Sb2SeTe2 (R3m) by SevenNet-0+D3(BJ) (machine-learned potential) => volume 29.7 Å3/atom; vs experiment: Sb2SeTe2 (R-3m): volume 30.32 Å³/atom (302 K, diffraction)
LuAlO3 (lutetium orthoaluminate) (R-3c) by PBEsol (remark: doubtful) => c lattice constant 12.44 angstrom, mean Lu–neighbor distance (3 nearest neighbors) 2.150 angstrom
Ag2Li (0001) surface (P-3m1), 6.8 Å film by RPBE => density of states within about 0.2 eV of the Fermi energy 0.327 states/eV per atom
BaH2 (barium dihydride) (Pnma), yttrium dopant on a barium site (Y_Ba), 1 in 8 by PBEsol (remark: doubtful: the moment doesn't fit the electron count, so bands are partly filled on this k-mesh) => calculated maximum gap around the Fermi energy 2.126 eV, calculated E_gap (HOMO-LUMO) 0.000 eV